Task: estimate the PET-OMat-S (machine-learned potential) result for PtNb2Zr (P4_2/mmc, no. 131).
Answer: formation enthalpy -0.45 eV/atom

Task: estimate the LAK result for Ga2CuPd3 (P4/mmm, no. 123).
Answer: formation enthalpy -0.42 eV/atom

Task: estimate the GGA-PBEsol result for Al4In2P3As3 (P3m1, no. 156).
Answer: formation enthalpy -0.38 eV/atom

Task: estimate the WC result for BeCu2SiSe4 (I-42m) (remark: doubtful: it includes the strain energy of another functional's geometry).
Answer: formation enthalpy -0.39 eV/atom

Q: What does TM give for Cu3SbS4 (P-43m)?
A: The formation enthalpy is -0.19 eV/atom.
As measured, Cu3SbS4 (I-42m) has a formation enthalpy of -248 kJ/mol (powder, 298 K, EMF).

Task: estimate the PET-OMAD-S (machine-learned potential) result for InYS2 (R-3m, no. 166).
Answer: formation enthalpy -1.44 eV/atom

Task: estimate the r²SCAN result for CuIrLa (P-6m2, no. 187).
Answer: formation enthalpy -0.43 eV/atom

Task: estimate the SevenNet-l3i5+D3(BJ) (machine-learned potential) result for Cs3TeO4F (P-43m, no. 215).
Answer: formation enthalpy -1.76 eV/atom

Q: What does r²SCAN give for TiTa3C2 (P-3m1, no. 164)?
A: The formation enthalpy is -0.74 eV/atom.

Task: estimate the HSE result for TaNbIr4Al6 (I4/mmm).
Answer: formation enthalpy -0.90 eV/atom

Task: estimate the GGA-PBEsol result for PbMg2SiAs4 (I-4, no. 82).
Answer: formation enthalpy -0.19 eV/atom

Q: What does HSE give for Rb2ZrCl2I4 (C2/m)?
A: The formation enthalpy is -1.66 eV/atom.